Calculated properties

DFT-PBEsol run on Lu4Se5S (Pm) finished: calculated minimum vertical band gap = 1.332 eV
HISS run on Ca6S5Se (C2/m, no. 12) finished: calculated minimum vertical band gap = 4.433 eV
WC run on ZnBeSi2As4 (I-42m, no. 121) finished: calculated minimum vertical band gap = 0.594 eV
DFT-HSE06 run on C5Si3 (Cm, no. 8) finished: calculated minimum vertical band gap = 2.727 eV
DFT (LDA) run on MgCsRbCl4 (I4mm, no. 107) finished: calculated minimum vertical band gap = 4.676 eV
DFT-HSE06 run on AlB2N3 (Cm, no. 8), under uniaxial strain of -2% in the [100] direction finished: calculated minimum vertical band gap = 4.691 eV
DSH run on LiMgGaO3 (Imm2), on the lattice of LiMgInO3 finished: calculated minimum vertical band gap = 5.337 eV
HISS run on AgMn2InTe4 (I-42m) finished: calculated minimum vertical band gap = 2.427 eV, maximum site-projected spin moment = 4.666 Bohr magnetons
DFT (LDA) run on Al3PAs2 (I-4m2, no. 119), (110) in-plane biaxial strain of +1.6%, no out-of-plane cell relaxation finished: calculated minimum vertical band gap = 1.710 eV
GW (G0W0@PBE) run on Sn2HfS5Se (Cm, no. 8), uniaxial [001] strain of -4.5%, laterally clamped finished: calculated minimum vertical band gap = 1.670 eV
LC-ωPBE run on In2GaAlP3Sb (Cm) finished: calculated minimum vertical band gap = 5.212 eV
DD-r²SCANH run on tetradymite-type Bi2Se2Te, +1.5% equibiaxial strain in (0001) finished: calculated minimum vertical band gap = 1.101 eV; vs measured: unstrained Bi2Se2Te (alloy, R-3m): band gap = 0.25 eV (ARPES at 10-80 K)